{"compound": "Hf₂Se₃S", "space_group": "#8", "experiment": "Hf2Se3S (alloy, P-3m1): band gap = 1.35 eV (300 K, optical absorption edge)", "method": "PBE0@PBE", "theoretical smallest direct gap [eV]": 1.819}
{"compound": "PbCdSSe", "space_group": "#160", "method": "DFT-LDA", "remark": "without LO-TO splitting", "top zone-centre optical mode [cm^-1]": 205}
{"compound": "hafnium vanadium hydride HfVH₄", "space_group": "#166", "system": "neutral vanadium-site vacancy (v_V), 24-atom supercell", "method": "DFT (PBE)", "average outward movement of the atoms coordinating the defect site [Å]": 0.048, "displacement d_max of the most displaced host atom [Å]": 0.076}
{"compound": "La₄TeS₃O₄", "space_group": "#8", "method": "DFT (PBE)", "average distance between each S atom and its closest neighbour [Å]": 2.240, "average distance between each Te atom and its closest neighbour [Å]": 2.439}
{"compound": "Ru2Pt", "space_group": "R32", "system": "neutral Ru vacancy (next to 4 Pt and 8 Ru), 24-atom cell", "method": "r2SCAN meta-GGA", "electronic density of states near the Fermi level (within about 0.4 eV) [states/eV per atom]": 1.107}
{"compound": "NbZrO4", "space_group": "P-4m2", "system": "under -2.4% of biaxial strain in the (001) plane", "method": "DFT (PBEsol)", "unit-cell parameter a [Å]": 3.473, "unit cell dimension c [Å]": 5.130}
{"compound": "Hf4CN3", "space_group": "Pm-3m", "system": "P substituting for C, 25% P", "method": "DFT (PBE)", "unit-cell parameter a [Å]": 4.606, "average nearest-neighbor distance at the 6-coordinate dopant site [Å]": 2.429, "ΔV/V (per-atom volumes) [%]": 2.937}
{"compound": "Mn2GaB", "space_group": "Pmn21", "system": "(010) surface, 19.4 Å film", "method": "DFT (PBEsol)", "electron work function [eV]": 4.50}
{"compound": "tantalum tin selenide TaSnSe₄", "space_group": "#164", "system": "neutral interstitial Sn (Snᵢ), 24-atom cell, μi = μi(pure element)", "method": "r2SCAN+D3(BJ)", "formation energy E_f [eV]": 0.79}
{"compound": "Ti₂HfCN₂(110) surface", "space_group": "#139", "system": "t_film = 4.4 Å", "method": "DFT (PBE)", "electronic density of states near the Fermi level (within about 0.2 eV) [states/eV per atom]": 0.459}
{"compound": "B₃AlP₂As₂(010) surface", "space_group": "#8", "system": "t_film = 8.5 Å", "method": "DFT (PBEsol)", "EA [eV]": 4.81}
{"compound": "barium strontium bismuth antimonide Ba₂Sr₂BiSb", "space_group": "#44", "method": "DFT (PBE)", "remark": "doubtful: it includes the strain energy of another functional's geometry", "E_mix (ref. Ba₄BiSb and Sr₄BiSb, both I4mm) [meV atom⁻¹]": 15.38}
{"compound": "WGeSi", "space_group": "I4mm", "system": "(110) surface, 4.6 Å film", "method": "DFT (PBEsol)", "electronic density of states near the Fermi level (within about 0.2 eV) [states/eV per atom]": 0.900}
{"compound": "W2S3Se", "space_group": "Pm", "system": "sheet, 1 layer", "method": "HSE06@PBE", "theoretical band-gap energy [eV]": 2.41}
{"compound": "zinc-blende cadmium sulfide(110) surface", "space_group": "#216", "system": "t_film = 18.6 Å", "experiment": "CdS (P63mc): electron affinity = 4.5 eV (n-type)", "method": "DFT (PBEsol)", "EA [eV]": 4.66}
{"compound": "silver cobalt gallium oxide AgCoGaO₃", "space_group": "#31", "system": "(100) surface, t_film = 8.0 Å", "method": "r2SCAN+rVV10", "remark": "doubtful: it includes the strain energy of another functional's geometry", "surface energy σ [J m-2]": 0.85}